Computed values

Ga2AsPO6 (R3m) | r2SCAN meta-GGA | conduction-band effective mass 0.40 m_e
MnPtPdSn (F-43m), 4 GPa | r2SCAN meta-GGA | magnetization M 1.06 μB/atom
chalcopyrite silver aluminium selenide (I-42d), uniaxial [110] strain of +0.8% | r2SCAN0 | computed direct gap E_g,dir 3.277 eV | optical transition energy (median) 7.581 eV; vs experiment: unstrained AgAlSe2 (I-42d): band gap = 2.55 eV
V5Mn6Si (Cmmm) | MACE-MPA-0 (machine-learned potential) | softest optical mode frequency at q = 0 (negative if unstable) 153.5 1/cm
LaYNi4Ga2 (P-6m2) | DFT-LDA | formation energy per atom -0.56 eV per atom
AgTlO2 (R-3m), biaxially strained by +1.2% in the (11-20) plane | r2SCAN meta-GGA | cell parameter along the c axis 19.43 Å | mass density 8.670 g/cc | ⟨d_NN⟩ 2.135 Å | distance from silver to the closest atom in its first coordination shell 2.086 Å | distance from Ag to its farthest first-shell neighbor 2.086 Å | ε_⊥ (normal to the (11-20) plane) -1.361 %; vs experiment: unstrained AgTlO2 (3-layer polytype, R-3m): a = 3.568, c = 18.818 Å (powder)
LiPd2Sb (Fm-3m) | sX-LDA | computed band gap E_g 0.00 eV
Zr3AlN (Cmcm), +1.6% biaxial strain in the (010) plane, other dimensions held | r2SCAN+D3(BJ)-ATM | density of states within about 0.2 eV of the Fermi energy 0.513 states/eV per atom
FePb2C6N6 (P-3) | mBEEF | conduction-band effective mass 1.61 m_e
MnFeCo2Ni4 (Pmm2) | PET-OMat-S (machine-learned potential) (remark: without LO-TO splitting) | highest-frequency Γ mode without LO–TO splitting 282 1/cm
Ca2Co2Cu (Immm) | DFT (PBEsol) | polycrystalline longitudinal elastic wave velocity v_l 4.936 km s⁻¹ | polycrystalline transverse sound velocity 2.757 km s⁻¹ | Θ_D (elastic) 350.5 K
Ta2N (P-31m), -1.2% uniaxial strain along [1-100] | DFT-LDA | density of states within about 0.2 eV of the Fermi energy 0.358 states/eV per atom
CuGa2PS2 (I-4m2) | DFT (PBEsol) (remark: without LO-TO splitting) | highest-frequency Γ mode without LO–TO splitting 374 1/cm
Mo3CoNi2Si3 (P3m1) | MACE-MPA-0 (machine-learned potential) | formation energy per atom 0.03 eV per atom
barium hexafluorostannate (Fm-3m), biaxially strained by +0.8% in the (111) plane | HSE06 hybrid DFT | computed direct gap E_g,dir 8.119 eV | E_strain 0.170 meV/atom | mean in-plane normal stress in the tension-positive convention 0.219 GPa
HgCd5S4Te2 (P3m1) | MACE-MPA-0 (machine-learned potential) | elastic constant C44 11.60 GPa | Poisson's ratio (Hill) 0.358 | polycrystalline longitudinal elastic wave velocity v_l 3.338 km s⁻¹ | polycrystalline transverse sound velocity 1.570 km s⁻¹ | Θ_D (elastic) 169.9 K
ordered Zr0.75Ti0.25O2 (P-43m), biaxially strained by +1.2% in the (001) plane | HSE06 hybrid DFT | volume 11.0 Å³ per atom
ordered Rb0.5Li1.5S (C2/m) | r2SCAN meta-GGA | volume 20.6 Å³ per atom
ZrNbMo2Si2 (Pmn21) | vdW-DF-cx | density of states within about 0.4 eV of the Fermi energy 0.611 states/eV per atom
VTl2F4 (I4/mmm), biaxially strained by -1% in the (110) plane | DFT (PBEsol) | volume 16.5 Å³ per atom
Ca3Ga3Si2SbO14 (P321) | DFT (PBEsol) (remark: doubtful) | harmonic mean of the directional hole effective masses 5.127 m_e
SbS2 (Pa-3) | PET-OMAD-S (machine-learned potential) (remark: doubtful: it includes the strain energy of another functional's geometry) | total energy with respect to the C2/m structure 218.8 meV/atom
Mg2Y2O5 (P63/mmc) | SCAN | harmonic mean of the directional hole effective masses 1.499 m_e
Zn2HgSSe2 (Cmc21) | SCAN0 | computed band gap E_g 2.53 eV